Computed values

When trilithium bismuthide (Li$_3$Bi) in P6$_3$/mmc is calculated with GAM, the volume is 23.1 Å³ per atom.
We ran r²SCAN on Nb$_8$Ni$_3$Ru in C2/m and found that its volume is 15.8 Å³ per atom.
When InS$_4$Zr$_2$ in P2/m is calculated with r²SCAN, the volume is 25.8 Å³ per atom.
When Ag5Sn in P2/m is calculated with r²SCAN, the volume is 18.3 Å³ per atom.
When NaLi2AgI4 in I-42m is calculated with PBEsol, the volume is 34.9 Å³ per atom.
We ran r²SCAN on Ta$_2$W$_3$Zr in P4/mmm and found that its volume is 17.5 Å³ per atom.
When BiAsSe in C2/m (at 0.5 GPa) is calculated with LDA, the volume is 26.0 Å³ per atom.
When CoTa$_2$ in I4/mcm (biaxially strained by -1% in the (001) plane) is calculated with EAM (force field), the volume is 15.6 Å³ per atom. In the lab, unstrained CoTa2 (I4/mcm) shows a volume of 15.49 Å³/atom (diffraction).